DFT results

CaTb3Mn4O12 (010) (space group Pm)
functional: r2SCAN
surface energy per unit area: 1.35 J/m²

potassium zirconate (space group Pnma)
functional: r2SCAN
mean atomic volume: 17.8 Å^3/atom
measured: volume 18.20 Å³/atom (diffraction)

RbInBr2 (space group R-3m)
functional: the RPA on the bulk modulus (on r2SCAN's orbitals)
bulk modulus in the random-phase approximation: 18 GPa

BiScO4 (space group Cmmm)
functional: derived from the RPA on formation and cohesion (on r2SCAN's orbitals)
random-phase approximation (RPA) formation energy E_f normalized per O atom: -3.21 eV